Calculated properties

ordered Ta0.25Nb0.75N [P-6m2, hexagonal], ε_biax = +1.5% in the (10-10) plane, all other strains zero
functional: DFT-PBEsol
calculated bandgap energy: 0.00 eV

B20 CoSi [P213], +2.4% biaxial strain in the (001) plane
functional: MACE-MPA-0 (machine-learned potential)
remark: without LO-TO splitting
highest Γ-point phonon frequency: 400 cm^-1
lab value: unstrained CoSi (P213): highest zone-centre phonon 420 cm⁻¹ (single crystal, infrared reflectivity)

Bi2AlN3 [P-3m1, trigonal], pressure: 3 GPa
functional: SevenNet-l3i5 (machine-learned potential)
remark: without LO-TO splitting
highest Γ-point phonon frequency: 674 cm^-1

MgZnTe2 [Pmn21]
functional: SevenNet-0+D3(BJ) (machine-learned potential)
lowest zone-centre optic mode frequency (negative when imaginary): 37.13 cm^-1

WAl [C2/m, monoclinic], at the lattice parameters of TiAl
functional: DFT-PBEsol
⟨d_NN⟩: 2.634 Å
avg. NN distance at the W site (12 neighbors): 2.827 Å

HfZrCr4N6 [P3m1]
functional: DFT-PBE
volume per atom: 10.0 A^3/atom

BiAsS4 [I41/a, tetragonal]
functional: SevenNet-l3i5 (machine-learned potential)
remark: without LO-TO splitting
highest Γ-point phonon frequency: 336 cm^-1

3R-MoSe2 [R3m, rhombohedral], +0.5% (0001) biaxial strain
functional: rev-vdW-DF2
total energy per atom referenced to zero strain: 0.590 meV per atom
⟨σ_∥⟩ (tension positive): 1.030 GPa

LiBiBr4 [R-3m, rhombohedral]
functional: vdW-DF-C09
remark: without LO-TO splitting
highest Γ-point phonon frequency: 232 cm^-1

VSi [Amm2, orthorhombic]
functional: MACE-MPA-0 (machine-learned potential)
remark: doubtful: it relaxed to a cell whose proportions differ from the given one's by over 8%
volume per atom: 13.0 A^3/atom

ordered In0.5Al0.5Sb [P3m1, trigonal], +1.5% [11-20] uniaxial strain
functional: DFT-PBEsol
volume per atom: 32.1 A^3/atom

SrZn2Sb2 [P-3m1, trigonal], pressure: 4 GPa
functional: DFT-PBEsol
cell length a: 4.389 Å
c-axis lattice parameter: 7.380 Å
ρ: 6.230 g/cc
⟨d_NN⟩: 2.751 Å
d_min(Sr–first shell): 3.206 Å
longest center-to-vertex distance in the Sr coordination polyhedron: 3.206 Å
lab value: SrZn2Sb2 (P-3m1) at ambient pressure: a = 4.503, c = 7.721 Å (polycrystal)

Rb2AgAsO4 [P21/m]
functional: vdW-DF
remark: doubtful: it includes the strain energy of another functional's geometry
formation enthalpy: -1.39 eV atom⁻¹

Bi2ScFeO6 [Cm, monoclinic]
functional: MACE-MPA-0 (machine-learned potential)
volume per atom: 14.6 A^3/atom

zinc-blende AlP, +1% (110) biaxial strain
functional: GW (G0W0@PBE)
calculated bandgap energy: 2.26 eV
lab value: unstrained AlP (F-43m): band gap 2.45 eV (300 K, indirect absorption edge)

TiHfCN [P4/mmm, tetragonal], -1% (001) biaxial strain
functional: PET-OMat-S (machine-learned potential)
volume per atom: 11.0 A^3/atom

ordered Mg0.75Cd0.25O [Pm-3m, cubic], +1% (110) biaxial strain
functional: DFT-PBEsol
ρ: 4.810 g/cc
⟨d_NN⟩: 2.202 Å
d_min(O–first shell): 2.202 Å
longest center-to-vertex distance in the O coordination polyhedron: 2.220 Å
lattice strain Δd/d_0 of the (110) planes: -0.635 %

Bi2RuFeO6 [R3, rhombohedral]
functional: DFT-PBEsol
volume per atom: 12.1 A^3/atom

ordered Ge0.625Sn0.375 [Pmm2, orthorhombic]
functional: DFT-PBEsol
ρ: 5.516 g/cc
⟨d_NN⟩: 2.557 Å
cell length a: 4.244 Å
b: 8.494 Å
c-axis lattice parameter: 6.007 Å
avg. NN distance at the Sn site (4 neighbors): 2.637 Å

MoCrO6 [Amm2, orthorhombic], +1.2% (001) biaxial strain
functional: DFT-PBEsol
calculated lowest direct bandgap: 2.037 eV

Ca2SbVO6 [P21/c, monoclinic]
functional: CHGNet 0.3.0 (machine-learned potential)
remark: without LO-TO splitting
highest Γ-point phonon frequency: 622 cm^-1

CoFe [Imma]
functional: RPBE
remark: doubtful: it includes the strain energy of another functional's geometry
energy relative to the ordered R-3m structure: 4.941 meV per atom

Na2Se3 [Cmc21, orthorhombic]
functional: PBE+D3
volume per atom: 24.0 A^3/atom

NiIrCl6 [C2, monoclinic]
functional: PBE+D3(BJ)
ρ: 4.458 g/cc
⟨d_NN⟩: 2.334 Å
cell length a: 5.968 Å
b: 10.34 Å
c-axis lattice parameter: 5.933 Å
cell angle beta (conventional cell): 109.3 °

Mg2CdZnO4 [Pm], -1.6% biaxial strain in the (001) plane
functional: AM05
volume per atom: 12.8 A^3/atom

Li2NbOsO6 [R3, rhombohedral], -2.4% (0001) biaxial strain
functional: DFT-PBEsol
remark: doubtful
volume per atom: 10.0 A^3/atom

ZrI4 [P2/c, monoclinic], +1.2% [100] uniaxial strain
functional: rVV10
calculated bandgap energy: 1.64 eV

BNbO4 [I41/amd], +3% shear strain between [110] and [001]
functional: DFT-PBE
⟨d_NN⟩: 1.573 Å
d_min(B–first shell): 1.471 Å
longest center-to-vertex distance in the B coordination polyhedron: 1.485 Å

GaAlAsSb [P3m1, trigonal]
functional: RPBE
calculated lowest direct bandgap: 0.201 eV

NiAs-type CrSb [P63/mmc], spins ferromagnetic
functional: DFT (LDA)
mean density of states in a window of roughly ±0.4 eV centred on E_F: 0.664 states/eV per atom
spin polarization P close to the Fermi level: 29.88 %
maximum site-projected spin moment: 2.548 μ_B
lab value: CrSb (P63/mmc): ordered moment 3.2 μB (for Cr, give or take 0.4, at 25 K, by polarised neutron diffraction, on a single crystal)

ordered W0.5Mo0.5S2 [P-6m2, hexagonal], +2.4% [0001] uniaxial strain
functional: PBE+D3(BJ)
cell length a: 3.149 Å
c-axis lattice parameter: 12.39 Å
ρ: 6.368 g/cc
⟨d_NN⟩: 2.405 Å
d_min(W–first shell): 2.408 Å
longest center-to-vertex distance in the W coordination polyhedron: 2.408 Å

MnFeNi6 [P4/mmm, tetragonal], ε_biax = -3.6% in the (001) plane, all other strains zero
functional: DFT-PBEsol
⟨d_NN⟩: 2.385 Å
d_min(Mn–first shell): 2.385 Å
longest center-to-vertex distance in the Mn coordination polyhedron: 2.446 Å